DFT results

crystal; symmetry; system; measured; functional; theoretical band gap [eV]
(1 1 0) Cu2AuRh surface; P4/mmm; film thickness 5.8 Å; -; LDA; 0.0
In2PSb; Amm2; -; -; PBEsol; 0.0
WMoAg4O8; F-43m; -; -; r2SCAN; 2.2
(1 0 0) BiRhCa surface; Pnma; film thickness 3.6 Å; -; HSEsol; 0.5
(0 1 0) In2Pd surface; Fddd; film thickness 7.4 Å; -; PBEsol; 0.0
GaS; C2/m; -; GaS (beta polytype, hexagonal, P63/mmc): band gap 2.59 eV (77 K); r2SCAN; 2.0
(0 0 1) Ni2Co surface; Immm; film thickness 3.7 Å; -; HISS; 0.0
YCo2Ge2; I4/mmm; -; -; PBEsol+DMFT; 0.0
Na2RbP; Pmmn; -; -; HSE06; 0.8
Al6FeSi2; P-62m; -; -; LDA; 0.0
(1 0 0) RhCuLaGe2 surface; I-4m2; film thickness 6.3 Å; -; HSE03; 0.0
(0001) CuAg8 surface; P-31m; film thickness 13.9 Å; -; r2SCAN; 0.0
Ga4S4TeSe; Imm2; -; -; GW (G0W0@r²SCAN); 3.7
orthorhombic SiP2; Pnma; two-dimensional (2D) nanosheet, N = 3 layers; bulk SiP2 (Pnma): optical gap 2.06 eV (5.5 K, A-exciton photoluminescence); HISS; 2.3
(1 0 0) MoW surface; P4/nmm; film thickness 8.9 Å; -; HSE06; 0.0
B8C4Se3S; C2; -; -; HSE06; 1.7
(1 0 0) Ni5Co surface; Cmmm; film thickness 10.4 Å; -; HSEsol; 0.0
Y8Bi2Te3S3; C2/m; -; -; OFR2; 0.0
(1 0 0) SnPb3Se4 surface; I4/mmm; film thickness 12.1 Å; -; PBEsol; 0.6
GaIn3Ba2O8; R-3m; -; -; PBEsol; 1.4
(1 0 0) Ga5N2P3 surface; Imm2; film thickness 3.6 Å; -; HSE06; 3.0
Ga2HgSe2; -; (010)-oriented film, thickness ≈ 9 Å, indexed as {11-20} in the underlying hexagonal cell; -; sX-LDA; 0.9
(0 0 1) WTa2Ge3Si3 surface; C2; film thickness 19.8 Å; -; PBEsol; 0.0
alpha-ThCl4; -; -; -; HISS+SOC; 6.1